First-principles data

We ran r²SCAN+U+rVV10 on CsMnF4 (P-62m) and found that its cell volume per atom is 16.9 Å³/atom. Experimentally, CsMnF4 (P4/nmm) has a volume of 16.66 Å³/atom (diffraction).

When Ti3V3BP2 (P-62m) is calculated with r2SCAN, the enthalpy of formation is -0.96 eV per atom.